Calculated properties

Within HSE06, CuSeO$_4$ in Pnma is found to have a maximum site-projected spin moment of 0.801 μ_B. Measurements on it find an ordered moment of 0.9 μB (for Cu, give or take 0.1, at 7.2 K, by neutron diffraction, on a powder). Ba$_4$H$_4$Se$_4$I$_3$Br in Cm was studied in MS-PBEl (remark: doubtful: it includes the strain energy of another functional's geometry), where its energy of mixing ΔE$_{mix}$ (reference states: BaHSeI and BaHSeBr, both in space group P63mc) equals 1.914 meV atom⁻¹. Within BEEF-vdW, Ti$_2$In$_2$N in R-3m is found to have a DOS within ~0.4 eV of E$_F$ of 0.558 states/eV per atom. Within AM05, Ni$_8$PdAuSn$_2$ in P-1 (remark: doubtful: it includes the strain energy of another functional's geometry) is found to have a formation energy of -0.06 eV/atom. Within HISS, InGa$_4$NAs$_4$ (11-20) in R3m (slab thickness = 7.8 Å) is found to have a calculated VBM–CBM gap of 1.87 eV. Within PBEsol, Mo substituting for U in LiCaUF8 in I-4 (1 in 4) is found to have a cell spin magnetic moment of 4 μ_B and a maximum site-projected spin moment of 0.857 μ_B. Within SG4, InAlAsSb (100) in Pmn2$_1$ (slab thickness = 10.8 Å) is found to have an E$_{vac}$ − E$_{CBM}$ of 3.76 eV. Copper incorporated on the gold sublattice (11-fold site) in CoAu$_2$In$_2$ in P3m1 (substitution level 1/12) was studied in PBEsol, where its substitutional energy equals 0.30 eV. Within TASK, Pt$_3$Au (110) in Pmmm (slab thickness = 9.1 Å) is found to have a DOS within ~0.2 eV of E$_F$ of 1.325 states/eV per atom. Within HSE06, silicon incorporated on the magnesium sublattice in NiAs-type MgTe in P6$_3$/mmc (doped with 6.25% silicon) is found to have a lattice constant a of 4.189 Å, a c lattice constant of 6.849 Å, a mean dopant–neighbour distance over the 6 closest atoms of 2.935 Å and a volume change per atom of -0.226 %. SmNbO$_4$ (010) in C2/c (slab thickness = 5.5 Å) was studied in r²SCAN, where its ionization energy equals 7.21 eV. RuAsTe (001) in P2$_1$/c (slab thickness = 11.7 Å) was studied in HSE06 (remark: doubtful: it includes the strain energy of another functional's geometry), where its specific surface energy equals 1.22 J/m².